compound & symmetry & case & measured & functional & remark & result \\
\hline
ordered Al$_{0.75}$In$_{0.25}$As & P$\bar{4}$3m, No. 215 & - & - & DFT-PBE & without LO-TO splitting & maximum zone-center phonon frequency (no LO-TO splitting) 351 1/cm \\
Al$_{3}$GaSc$_{2}$N$_{6}$ & Cm, No. 8 & - & - & DFT-PBEsol & - & V/N 12 Å3/atom \\
AlPt$_{3}$ & Pm$\bar{3}$m, No. 221 & - & a = 3.876 Å (Cu3Au type); AlPt3 (phase not stated): density = 17.453 g/cm³ (X-ray) & DFT-PBEsol & - & length of lattice vector a 3.872 angstrom; theoretical density 17.52 g/cm3; mean nearest-neighbour distance 2.738 angstrom \\
strontium tin oxide (SrSnO$_{3}$) & Imma, No. 74 & +1.5% biaxial strain in the (001) plane & SrSnO3 (Pnma): optical gap = 3.88 eV (298 K, direct allowed, undoped sample, UV-visible absorption) & HSE06@PBE & - & calculated E$_{gap}$ 2.8 eV \\
SnRbCsBr$_{6}$ & F$\bar{4}$3m, No. 216 & - & - & DFT-PBE & - & V/N 38 Å3/atom \\
ordered Sn$_{0.75}$Ge$_{0.25}$O & Cm, No. 8 & - & - & SevenNet-0 (machine-learned potential) & doubtful: it includes the strain energy of another functional's geometry & enthalpy of formation -1.2 eV/atom \\
wurtzite cadmium(II) selenide & - & - & C44 = 13.15 GPa (single crystal, 298 K) & PBE+D4 & - & single-crystal elastic constant C44 11.41 GPa \\
PdSrO$_{2}$ & P4/mmm, No. 123 & +2% biaxial strain in the (100) plane, other dimensions held & - & DFT-PBEsol & - & mean nearest-neighbour distance 2.192 angstrom; min. O–1NN distance 2.022 angstrom; largest O–ligand distance in the first coordination shell 2.062 angstrom \\
zinc blende ZnS & F-43m & +2% biaxial strain in the (001) plane & - & DFT-PBEsol & - & E(ε) − E(0) 4.251 meV/atom; average in-plane stress (σ$_{xx}$ + σ$_{yy}$)/2 (tensile > 0) 1.750 GPa \\
carborundum (SiC) & P$\bar{6}$m2, No. 187 & - & SiC (4H, P63mc): hole mass = 1 m_e (300 K) & LAK & doubtful & directional harmonic mean hole mass ⟨1/m$_{h}$*⟩⁻¹ 0.673 mₑ \\
Pb2ZrGeN4 & Cm & at 5 GPa & - & MACE-MPA-0 (machine-learned potential) & - & V/N 16 Å3/atom \\
Cr$_{2}$WB$_{3}$ & Amm2, No. 38 & -2% biaxial strain in the (001) plane & - & DFT-PBEsol & - & V/N 9 Å3/atom \\
ordered AlAs$_{0.5}$Sb$_{0.5}$ & R3m, No. 160 & +2.4% biaxial strain in the (10-10) plane & - & DFT (r2SCAN) & - & E(ε) − E(0) 11.88 meV/atom; average in-plane stress (σ$_{xx}$ + σ$_{yy}$)/2 (tensile > 0) 2.985 GPa \\
WTi3Si4 & Pmm2 & at 8 GPa & - & DFT (r2SCAN) & - & V/N 14 Å3/atom \\
CuAu-ordered GaAlN2 & P-4m2 & +3% uniaxial strain along [001] & - & DFT-PBE & - & E(ε) − E(0) 5.453 meV/atom; uniaxial stress (+ tensile, − compressive) 5.483 GPa \\
PdPtSi$_{2}$ & Pmn2$_{1}$, No. 31 & - & - & MACE-MPA-0 (machine-learned potential) & - & V/N 15 Å3/atom \\
cubic PbHfO3 & Pm-3m & started as Pm-3m & - & DFT (r2SCAN) & doubtful: it includes the strain energy of another functional's geometry & enthalpy of formation -2.7 eV/atom \\
AuCu3-type Pd$_{3}$La & - & - & - & DFT-PBE & doubtful & near-Fermi-level density of states (DOS, window half-width ≈ 0.2 eV) 0.252 states/eV per atom \\
Hf$_{2}$WSiO$_{8}$ & Pm, No. 6 & at 4.5 GPa & - & DFT (r2SCAN) & - & length of lattice vector a 4.656 angstrom; b-axis lattice constant 2.975 angstrom; c 9.339 angstrom; theoretical density 8.945 g/cm3; mean nearest-neighbour distance 1.913 angstrom; min. W–1NN distance 1.937 angstrom \\
Al$_{4}$PAs$_{2}$Sb & Cm, No. 8 & - & - & DFT-PBE & - & directional harmonic mean hole mass ⟨1/m$_{h}$*⟩⁻¹ 0.237 mₑ \\
anatase titanium(IV) oxide & - & - & - & DFT-PBE & - & lowest zone-center optical phonon frequency (negative if imaginary) 119.3 1/cm \\
L12 Pd3Sn & Pm-3m & -0.5% uniaxial strain along [111] & unstrained Pd3Sn (Pm-3m): a = 3.967 Å (diffraction) & DFT-PBEsol & - & length of lattice vector a 3.973 angstrom; theoretical density 11.59 g/cm3; mean nearest-neighbour distance 2.803 angstrom; min. Pd–1NN distance 2.803 angstrom; largest Pd–ligand distance in the first coordination shell 2.816 angstrom; ⟨ε$_{⊥}$⟩ 0.152 % \\
NiRh$_{5}$Co$_{10}$ & Pm, No. 6 & - & - & PET-OMat-S (machine-learned potential) & - & bulk modulus 125 GPa \\
gallium monoarsenide (GaAs) & - & - & band gap = 1.42 eV (300 K) & DFT (LDA) & - & calculated direct band gap 0.504 eV \\
ZrNbCN & R3m & - & - & WC & - & near-Fermi-level density of states (DOS, window half-width ≈ 0.2 eV) 0.345 states/eV per atom; Fermi-surface average of v$_{F}$ 6.465 10⁵ m/s \\
GaSb3SeTe5 & - & sheet & - & DFT-PBEsol & doubtful & ionization potential (IP) 4.9 eV \\
SiTi & Fm-3m & -1.5% biaxial strain in the (001) plane & - & DFT-PBEsol & - & DOS at E$_{F}$ 0.283 states/eV per atom; Fermi-surface average of v$_{F}$ 3.162 10⁵ m/s; average in-plane stress (σ$_{xx}$ + σ$_{yy}$)/2 (tensile > 0) -4.978 GPa \\
ordered CdSe$_{0.625}$Te$_{0.375}$ & P3m1, No. 156 & -1% biaxial strain in the (0001) plane & - & DFT-PBEsol & - & strain along the (0001) plane normal 0.906 % \\
TiTa2W3 & P2/m & -1.2% biaxial strain in the (100) plane & - & DFT-PBE & - & near-Fermi-level density of states (DOS, window half-width ≈ 0.2 eV) 0.981 states/eV per atom; E(ε) − E(0) 5.310 meV/atom; average in-plane stress (σ$_{xx}$ + σ$_{yy}$)/2 (tensile > 0) -4.048 GPa \\
CdZnTe2 & Cm & +1.5% biaxial strain in the (001) plane & - & DFT (r2SCAN) & - & directional harmonic mean hole mass ⟨1/m$_{h}$*⟩⁻¹ 0.269 mₑ; E(ε) − E(0) 2.640 meV/atom; average in-plane stress (σ$_{xx}$ + σ$_{yy}$)/2 (tensile > 0) 0.941 GPa \\
Ru2PtAg & P3m1 & at 4 GPa & - & SCAN & - & near-Fermi-level density of states (DOS, window half-width ≈ 0.4 eV) 0.642 states/eV per atom \\
Ag$_{3}$Ta & Pm$\bar{3}$m, No. 221 & on the lattice of TaRu3 & - & DFT (LDA) & - & near-Fermi-level density of states (DOS, window half-width ≈ 0.2 eV) 1.547 states/eV per atom; Fermi-surface average of v$_{F}$ 2.217 10⁵ m/s \\